At the PBEsol level, Ti3Ag3Au (Cmcm) (Cmcm order with 44% unlike pairs) shows a density of 9.607 g/cm³, a mean distance to the nearest neighbour of 2.738 Å, a lattice constant a of 4.688 Å, a lattice constant b of 20.90 Å and a lattice constant c of 4.687 Å.
At the PBEsol level, Fe6Al2O (Fm-3m) shows a density of 7.025 g/cm³, a mean distance to the nearest neighbour of 2.042 Å, a lattice constant a of 7.262 Å and a mean distance from the Fe site to its first shell of neighbours of 1.892 Å.
According to r2SCAN, BaAuP (P-6m2) has a density of 7.857 g/cm³, a mean distance to the nearest neighbour of 2.839 Å, a lattice constant a of 4.417 Å, a lattice constant c of 13.71 Å and a mean distance from the Ba site to its 12 nearest neighbours of 3.424 Å.
At the r2SCAN level, Ti2AuNiCu2In2 (P-4m2) shows a density of 9.508 g/cm³, a mean distance to the nearest neighbour of 2.689 Å, a lattice constant a of 4.365 Å, a lattice constant c of 6.490 Å and a mean distance from the Ti site to its 14 nearest neighbours of 2.900 Å.
According to r2SCAN, VGaO3 (R3c) has a density of 5.601 g/cm³, a mean distance to the nearest neighbour of 1.936 Å, a lattice constant a of 5.045 Å, a lattice constant c of 13.61 Å and a mean distance from the V site to its 6 nearest neighbours of 2.023 Å.
At the r2SCAN level, InPbSb (P63mc) shows a density of 7.725 g/cm³, a mean distance to the nearest neighbour of 3.068 Å, a lattice constant a of 4.398 Å, a lattice constant c of 11.39 Å and a mean distance from the Pb site to its 6 nearest neighbours of 3.248 Å.
At the PBEsol level, Cr2FeNi3 (P4/mmm) shows a density of 8.727 g/cm³, a mean distance to the nearest neighbour of 2.417 Å, a lattice constant a of 2.417 Å, a lattice constant c of 10.94 Å and a mean distance from the Cr site to its 12 nearest neighbours of 2.474 Å.
According to r2SCAN, Hf4Fe3Pt (Pmmm) (spins alternating (100) planes) has a density of 13.76 g/cm³ and a mean distance to the nearest neighbour of 2.720 Å.
At the r2SCAN level, MgHg3Se2Te2 (Cmm2) shows a density of 6.786 g/cm³, a mean distance to the nearest neighbour of 2.685 Å, a lattice constant a of 8.973 Å, a lattice constant b of 8.984 Å, a lattice constant c of 6.309 Å and a mean distance from the Hg site to its 4 nearest neighbours of 2.768 Å.
According to r2SCAN, Zr2FeGaC (P4/mmm) (remark: not the ground state) has a density of 6.725 g/cm³, a mean distance to the nearest neighbour of 2.265 Å, a lattice constant a of 4.562 Å, a lattice constant c of 3.796 Å and a mean distance from the Zr site to its 2 nearest neighbours of 2.281 Å.
According to r2SCAN, Sr3PtAl2InSb2 (Amm2) has a density of 5.944 g/cm³, a mean distance to the nearest neighbour of 2.925 Å, a lattice constant a of 4.492 Å, a lattice constant b of 13.00 Å, a lattice constant c of 8.327 Å and a mean distance from the Sb site to its 9 nearest neighbours of 3.288 Å.
According to PBEsol, Nb3Fe8Zn (P3m1) (remark: not the ground state) has a density of 8.997 g/cm³, a mean distance to the nearest neighbour of 2.438 Å, a lattice constant a of 4.677 Å, a lattice constant c of 7.706 Å and a mean distance from the Fe site to its first shell of neighbours of 2.538 Å.
According to PBEsol, Sr2Cd3ZnGa4 (P-4m2) has a density of 6.385 g/cm³, a mean distance to the nearest neighbour of 2.805 Å, a lattice constant a of 4.408 Å, a lattice constant c of 11.47 Å and a mean distance from the Cd site to its first shell of neighbours of 2.696 Å.
According to r2SCAN, In8Sb2AsP3 (Pm) has a density of 6.455 g/cm³, a mean distance to the nearest neighbour of 2.795 Å, a lattice constant a of 6.949 Å, a lattice constant b of 4.019 Å, a lattice constant c of 12.47 Å and a β of the conventional cell of 100.8 °.
At the r2SCAN level, Nb2SnO6 (C2/c) shows a density of 5.673 g/cm³, a mean distance to the nearest neighbour of 1.911 Å, a lattice constant a of 17.18 Å, a lattice constant b of 4.889 Å, a lattice constant c of 5.586 Å and a β of the conventional cell of 91.40 °. When Nb2SnO6 (C2/c) is measured, a = 17.12 Å (film, 20 nm, X-ray diffraction, on the paper's own axes).
According to r2SCAN, Mg4CuZnGa2 (R-3m) has a density of 4.406 g/cm³, a mean distance to the nearest neighbour of 2.782 Å, a lattice constant a of 4.599 Å, a lattice constant c of 22.57 Å and a mean distance from the Mg site to its first shell of neighbours of 2.930 Å.
According to r2SCAN, KZr3O6 (Cm) has a density of 5.022 g/cm³, a mean distance to the nearest neighbour of 2.142 Å, a lattice constant a of 14.23 Å, a lattice constant b of 3.249 Å, a lattice constant c of 5.846 Å and a β of the conventional cell of 91.02 °.
At the r2SCAN level, MgHgGe2As4 (I-4) shows a density of 5.567 g/cm³, a mean distance to the nearest neighbour of 2.490 Å, a lattice constant a of 5.962 Å, a lattice constant c of 11.24 Å and a mean distance from the Ge site to its 4 nearest neighbours of 2.444 Å.
At the r2SCAN level, Ca2MgAuN (P4/mmm) shows a density of 5.281 g/cm³, a mean distance to the nearest neighbour of 2.453 Å, a lattice constant a of 4.865 Å, a lattice constant c of 4.190 Å and a mean distance from the Au site to its 12 nearest neighbours of 3.287 Å.
At the r2SCAN+D3(BJ) level, NbWZr2S8 (P3m1) shows a density of 4.825 g/cm³, a mean distance to the nearest neighbour of 2.505 Å, a lattice constant a of 3.399 Å, a lattice constant c of 24.61 Å and a mean distance from the Nb site to its 6 nearest neighbours of 2.489 Å.
According to r2SCAN+rVV10, HfSnPt2S8 (P2/m) has a density of 6.264 g/cm³, a mean distance to the nearest neighbour of 2.431 Å, a lattice constant a of 6.109 Å, a lattice constant b of 3.603 Å, a lattice constant c of 11.37 Å and a β of the conventional cell of 90.32 °.
At the r2SCAN level, Hf3Si4C7 (R3m) shows a density of 6.862 g/cm³, a mean distance to the nearest neighbour of 1.960 Å, a lattice constant a of 3.262 Å, a lattice constant c of 57.67 Å and a mean distance from the Hf site to its 4 nearest neighbours of 2.116 Å.
At the r2SCAN level, InGa3PNSb2 (Pmm2) shows a density of 5.598 g/cm³, a mean distance to the nearest neighbour of 2.391 Å, a lattice constant a of 3.917 Å, a lattice constant b of 4.061 Å, a lattice constant c of 11.42 Å and a mean distance from the Sb site to its 4 nearest neighbours of 2.676 Å.
According to r2SCAN, B3AlP3As (Pmm2) has a density of 3.346 g/cm³, a mean distance to the nearest neighbour of 2.053 Å, a lattice constant a of 3.365 Å, a lattice constant b of 3.380 Å, a lattice constant c of 9.917 Å and a mean distance from the B site to its 4 nearest neighbours of 2.024 Å.